DFT results

[PBE0@PBE] Sb2Cl3I3 in P31m: calculated band gap = 3.6 eV
[DFT-PBE] scheelite-type ZrSiO4, (001) surface, 10.5 Å film: calculated band gap = 4.2 eV [experiment: bulk ZrSiO4 (phase not stated): band gap 6.5 eV (approximate)]
[HSE03] monoclinic YInF6 (yttrium indium fluoride) in C2: calculated band gap = 6.5 eV
[PBE+D3(BJ)] monoclinic PdTiMoS6 (palladium titanium molybdenum sulfide) in Cm: calculated band gap = 0.0 eV
[HSEsol] SnGe2N4 in P21/m: calculated band gap = 2.5 eV
[HSE06@PBE] wurtzite CdTe in P63mc: calculated band gap = 1.5 eV [experiment: CdTe (P63mc): band gap 1.47 eV (film, UV-Vis absorption)]
[DFT-PBEsol] SnSiC2 in R3m, (11-20) surface, 6.6 Å film: calculated band gap = 0.4 eV
[PBEsol+U] Zn3F2Br4 in I4/mmm: calculated band gap = 1.7 eV